Computed values

compound; space group; system; expt.; functional; remark; result
SrZnPd4; Cmmm; -; -; PBEsol; doubtful: the cell and its end members may not have kept one structure; mixing energy relative to SrZn5 and SrPd5 in the P6/mmm structure -203.5 meV/atom
NbVAu2; P4/mmm; -1.5% biaxial strain in the (110) plane; -; HSE03; without LO-TO splitting; highest phonon wavenumber at q = 0 (without LO–TO splitting) 208 1/cm
ordered Hf0.5Ti0.5B2; Immm; -; -; MACE-MPA-0 (machine-learned potential); -; "Hill shear modulus 237.0 GPa; Young's modulus (Voigt–Reuss–Hill average) 538.5 GPa; Poisson's ratio (Voigt–Reuss–Hill average) 0.136; isotropic aggregate V_P 8.390 km s⁻¹; speed of sound (shear waves, polycrystal) 5.445 km s⁻¹; elastic Debye temperature θ_D 844.5 K"
YGaO3; R3c; -; -; PBEsol; -; volume per atom 11.2 Å3/atom
δ-Pd2Al3; P-3m1; at 1.5 GPa; -; r2SCAN; -; frequency of the lowest Γ-point optical mode (negative values denote imaginary frequencies) 151.6 1/cm
SrTa2SO5; Cm; -; -; PBEsol; -; volume per atom 15.6 Å3/atom
BaY2S3; P-3m1; -; -; r2SCAN; -; "density of electronic states g(E) within roughly 0.2 eV on either side of the Fermi level 0.376 states/eV per atom; direction-averaged Drude plasma frequency 4.439 eV; Drude ħω_p (ab-plane component) 4.730 eV; Drude ħω_p (c-axis component) 3.791 eV; mean ρ_0 × λ over crystal directions 18.57 10⁻¹⁶ Ω m²; basal-plane resistivity scaling figure of merit (ρ_0λ) 16.32 10⁻¹⁶ Ω m²"
ordered Zn0.5Cd0.5O2; P2_1/c; -; -; HSE06; -; volume per atom 11.0 Å3/atom
Ca3GeO; Imma; -; Ca3GeO (Pm-3m): volume 21.14 Å³/atom (diffraction); HSE06; -; volume per atom 21.0 Å3/atom
HfTa2; P6/mmm; -; -; r²SCAN+SOC; -; volume per atom 19.7 Å3/atom
CaBi2ZrO6; R3; at 1.5 GPa; -; LDA; -; "orientationally averaged electronic relative permittivity ε_r,∞ 5.627; n_∞ (orientational average) 2.372; birefringence Δn (n_e − n_o) -0.085"
CaCuAl; P-62m; -; -; AM05; doubtful: it includes the strain energy of another functional's geometry; ΔH_f -0.18 eV per atom